orthorhombic CrNbS4 [Cmmm, no. 65] by r2SCAN meta-GGA => net magnetization 0.5 μB/atom
hexagonal CoCr6Cu [P-6m2, no. 187], on the lattice of V6CoCu by WC => net magnetization 0.3 μB/atom
rhombohedral CoPd [R-3m, no. 166], -0.75% biaxial strain in the (0001) plane by DFT (PBEsol) (remark: not the ground state) => net magnetization 0.0 μB/atom [lab value: unstrained CoPd (alloy, Fm-3m): saturation moment per atom = 1.165 μB (magnetic induction)]
cubic Cu2Mg6Ni3Zn2 [I-43m, no. 217] by DFT (PBE) => net magnetization 0.0 μB/atom
tetragonal Co3Fe2Pt3 [P4mm, no. 99], on the lattice of Fe2Co3Ni3 by DFT (PBE) => net magnetization 1.2 μB/atom
trigonal MnNiSe2 [P-3m1, no. 164], on the lattice of FeNiSe2 by PBE+SOC => net magnetization 0.7 μB/atom
rhombohedral FeNi [R-3m, no. 166], +1.5% biaxial strain in the (0001) plane, other dimensions held by DFT (PBE) => net magnetization 1.6 μB/atom [lab value: unstrained FeNi (alloy, Fm-3m): saturation moment per atom = 1.64 μB (magnetic induction)]
monoclinic CrH2InO4 [Pm, no. 6] by r2SCAN meta-GGA => net magnetization 0.4 μB/atom
Ni3Cu [Pmmm] by DFT (PBE) => net magnetization 0.4 μB/atom
trigonal Fe2InRh3 [P-3m1, no. 164] by r2SCAN meta-GGA => net magnetization 1.5 μB/atom
trigonal FeMnTe2 [P-3m1, no. 164], -1% biaxial strain in the (0001) plane by DFT (PBEsol) => net magnetization 1.2 μB/atom
Mn2CoWO6 [R3] by PBE+U => net magnetization 0.7 μB/atom
hexagonal NbS4V [P-6m2, no. 187] by rVV10 => net magnetization 0.2 μB/atom
rhombohedral CrGe4Mn3 [R3, no. 146] by r2SCAN meta-GGA => net magnetization 1.1 μB/atom
monoclinic Se5TaV [P2/m, no. 10] by DFT (PBEsol) => net magnetization 0.1 μB/atom
orthorhombic CoFeNiPd [Pmmm, no. 47], -1.5% biaxial strain in the (100) plane by DFT (PBE) => net magnetization 1.4 μB/atom [lab value: unstrained Fe0.25Co0.25Ni0.25Pd0.25 (alloy, Fm-3m): saturation moment per atom = 1.458 μB (50 K, isothermal magnetization curve)]